Computed values

Compound & Space group & measured & Theory & Volume [Å³ per atom] \\
\hline
monoclinic KThI$_{4}$ (potassium thorium iodide) & C2/c, no. 15 & - & r2SCAN+rVV10 & 39.8 \\
hexagonal Hf$_{2}$OS & P6$_{3}$/mmc, no. 194 & - & GGA-PBE & 14.4 \\
trigonal PaPtGe (protactinium platinum germanide) & P3m1, no. 156 & - & r²SCAN & 20.1 \\
monoclinic Na$_{2}$(N$_{3}$)F & C2/m, no. 12 & - & r²SCAN & 13.0 \\
cubic TcMnAl$_{2}$ intermetallic & Fm$\bar{3}$m, no. 225 & - & GGA-PBE & 13.9 \\
orthorhombic CsNa$_{2}$Sb (cesium sodium antimonide) & Pmmn, no. 59 & - & r2SCAN+rVV10 & 38.0 \\
cubic SmMgZn$_{2}$ intermetallic & Fm$\bar{3}$m, no. 225 & - & r²SCAN & 20.2 \\
tetragonal Zr$_{2}$O$_{3}$Te & P4/nmm, no. 129 & - & r2SCAN+rVV10 & 15.3 \\
monoclinic BaB$_{2}$O$_{2}$F$_{4}$ & C2, no. 5 & - & HSE06 & 13.1 \\
Zn2B2O5 & C2 & - & HSE06 & 10.7 \\
chalcopyrite AgAlS$_{2}$ & - & volume = 20.80 Å³/atom (diffraction) & r2SCAN+rVV10 & 21.0 \\
Sr2LaInS4 & Cmmm & - & r2SCAN+rVV10 & 27.9 \\
monoclinic ThTe$_{3}$ (thorium telluride) & P2$_{1}$/m, no. 11 & - & vdW-DF-cx & 34.2 \\
monoclinic (H$_{2}$O$_{2}$)(Cl$_{2}$)$_{2}$ & P2$_{1}$, no. 4 & - & r2SCAN+D3 & 17.7 \\
Heusler LaAu$_{2}$In & - & - & r²SCAN & 23.3 \\
tetragonal Ta$_{4}$BP & I422, no. 97 & - & r²SCAN & 14.5 \\